Calculated properties

When NiLaO6Br (P312, #149) is calculated with HSE06 (remark: not the ground state; doubtful: two programs disagree under PBEsol), the V/N is 12.6 Å³ per atom.

We ran r2SCAN on CuMnZr2 (Immm, #71) and found that its V/N is 16.6 Å³ per atom.

We ran HSE06+D3 on ordered In0.25Ga0.75TlSe2 (P3m1, #156) and found that its V/N is 28.6 Å³ per atom.

When RbMgSb (P4/nmm) is calculated with HSE06, the V/N is 34.2 Å³ per atom.

We ran r2SCAN on Ga2Co2Yb (I4/mmm, #139) (biaxially strained by -1% in the (001) plane) and found that its V/N is 15.7 Å³ per atom.

When Mg2SSe (I41/amd) is calculated with PBEsol, the V/N is 18.8 Å³ per atom.

When WSSe (Pm, #6) (+0.75% uniaxial strain parallel to [001]) is calculated with PET-MAD-S 1.6+D3(BJ) (machine-learned potential), the V/N is 19.5 Å³ per atom.

When Ge2S5 (C2/m, #12) is calculated with SCAN, the V/N is 23.5 Å³ per atom.

When PbCuLa (P63mc, #186) (biaxially strained by -0.75% in the (10-10) plane) is calculated with PBEsol, the V/N is 24.2 Å³ per atom.

We ran MACE-MPA-0 (machine-learned potential) on Fe5Pt2PdNi2 (P4/mmm) and found that its V/N is 13.1 Å³ per atom.

We ran PET-OMat-S (machine-learned potential) on Ir3MoTa4 (I4/mmm, #139) and found that its V/N is 16.5 Å³ per atom.

When Al3Co (P63/mmc, #194) (+1.5% uniaxial strain parallel to [0001]) is calculated with LDA, the V/N is 13.6 Å³ per atom.

We ran HSE06 on Mg2Cu2BiSb (P-4m2) and found that its V/N is 20.8 Å³ per atom.

We ran rVV10 on Sc2Ge3S3Te3 (R3m, #160) and found that its V/N is 26.0 Å³ per atom.

We ran MACE-MPA-0 (machine-learned potential) on L12 Fe3Ge (-2% uniaxial strain parallel to [001]) and found that its V/N is 12.2 Å³ per atom. In the lab, unstrained Fe3Ge (P63/mmc) shows a volume of 12.21 Å³/atom (diffraction).

When BiTi2Hf2Sb (I4mm, #107) is calculated with r2SCAN, the V/N is 20.7 Å³ per atom.